Computed values

Within HSE06 hybrid DFT, the (110) surface of Ti6C3O2 in C2/m (8.7 Å film) is found to have a calculated energy band gap of 0.0 eV.

the Fe2Pd6Ag(001) surface in C2/m (7.6 Å thick layer) was studied in HSE06 hybrid DFT, where its calculated energy band gap equals 0.0 eV.

Ge replacing C (next to 1 Si and 3 Ti) in Ti2SiMoC4 in P3m1 (site fraction 1/16) was studied in DFT (PBEsol), where its near-Fermi-level density of states (DOS, window half-width ≈ 0.4 eV) equals 0.415 states/eV per atom.

Within DFT-LDA, C replacing B in FeNiB in Pnma (site fraction 1/8) is found to have a near-Fermi-level density of states (DOS, window half-width ≈ 0.4 eV) of 0.672 states/eV per atom, a spin polarisation of the electronic states near the Fermi level of -43.91 %, a net spin magnetisation per cell of 18.7 μ_B and a largest local magnetic moment (spin contribution) of 2.240 μ_B.

Within PBEsol+D3(BJ), Bi substituting for Cd in BeCdGe2As4 in I-4 (1 in 5) (remark: doubtful: it includes the strain energy of another functional's geometry) is found to have a substitutional energy of 2.0 eV.

A neutral In-on-Zn antisite defect (site 2 of 3) in La2Pt3Zn4In in P-4m2 (30-atom cell, chemical potentials of the pure elements) was studied in DFT (PBEsol), where its E_form equals 0.1 eV.

Within PET-MAD-S 1.6 (machine-learned potential), neutral interstitial Cu in La2Ir4CuGa3 in P-4m2 (30-atom cell, chemical potentials of the pure elements) is found to have an E_form of 1.1 eV.

Ti3MoWRh in I4/mmm was studied in DFT-LDA, where its near-Fermi-level density of states (DOS, window half-width ≈ 0.4 eV) equals 1.013 states/eV per atom.

Within r2SCAN meta-GGA, a neutral Sn-on-Nb antisite (14-fold site) in Nb6FeSn2 in P31m (27-atom cell) (remark: doubtful: the result may have an error that comes from the set-up or the analysis) is found to have a mean radial displacement of the defect's first coordination shell (positive outward) of 0.148 angstrom.

Within rVV10, Fe substituting for Sb (site 2 of 4) in Sb4Te3 in R-3m (1 in 32) (remark: doubtful: the moment doesn't fit the electron count, so bands are partly filled on this k-mesh) is found to have a net spin magnetisation per cell of 4.026 μ_B and a largest local magnetic moment (spin contribution) of 3.198 μ_B.

Er replacing Nb in Mg3Nb6O11 in P-3m1 (site fraction 1/12) was studied in DFT (PBEsol) (remark: doubtful), where its net spin magnetisation per cell equals 2 μ_B and its largest local magnetic moment (spin contribution) equals 2.597 μ_B.

W2Cu3Pt9Ni2 in Fmm2 was studied in MACE-MPA-0 (machine-learned potential), where its incompressibility equals 239 GPa.

Within HSE06 hybrid DFT, the (100) surface of Ti2Ag3 in P4/nmm (10.0 Å film) is found to have a net magnetization of 0.4 μ_B/atom.

Br replacing Cl in ordered Ba2AsCl0.5I0.5 in P2/m (site fraction 1/4) was studied in r2SCAN+rVV10, where its calculated width of the largest electronic gap close to EF equals 1.268 eV and its calculated HOMO-LUMO gap equals 1.268 eV.

Mg2ZnN2 in I4/mmm was studied in HSE06 hybrid DFT, where its ΔEf equals -0.5 eV per atom.

Within PBEsol+D3, P replacing Se in Ga2SeTe2 in Cc (site fraction 1/6) (remark: doubtful: it includes the strain energy of another functional's geometry) is found to have a substitutional energy of 1.7 eV.

The (010) surface of Li3OsO4 in C2/m (5.8 Å film) was studied in DFT (PBEsol) (remark: not the ground state; doubtful), where its work function equals 4.3 eV.

Ru2NiCu in P4/mmm was studied in r2SCAN meta-GGA, where its cell volume per atom equals 12 Å^3/atom.

The (100) surface of TiRhPtZn in I-4m2 (10.0 Å film) was studied in vdW-DF2, where its near-Fermi-level density of states (DOS, window half-width ≈ 0.2 eV) equals 0.777 states/eV per atom.

Within MACE-MPA-0+D3(BJ) (machine-learned potential), Cd substituting for Ge in pyrite-type GeN2 in Pa-3 (1 in 8) is found to have a substitutional energy of 0.9 eV.

A freestanding sheet of zirconium diselenide (ZrSe2) in R-3m (2-layer-thick film) was studied in r2SCAN+D3(BJ), where its ionization potential equals 6.0 eV. In the lab, ZrSe2 (P-3m1) shows an ionisation energy of 6.12 eV (single crystal, (001) face, photoemission).

RhCo4Al5 in P4/mmm was studied in DFT (PBEsol) (remark: without LO-TO splitting), where its ω_max(Γ) equals 412 cm⁻¹.

A neutral vacant Se site (site 7 of 7) in ordered W0.25Mo0.75S0.25Se1.75 in Pm (supercell of 24 atoms) was studied in GFN1-xTB (tight binding) (remark: doubtful: it relaxed to a cell whose proportions differ from the given one's by over 8%), where its calculated width of the largest electronic gap close to EF equals 0.410 eV and its calculated HOMO-LUMO gap equals 0.410 eV.

Within AM05, the (100) surface of Pt2AgB in P21/m (11.2 Å film) (remark: doubtful: it includes the strain energy of another functional's geometry) is found to have a specific surface energy of 1.7 J/m².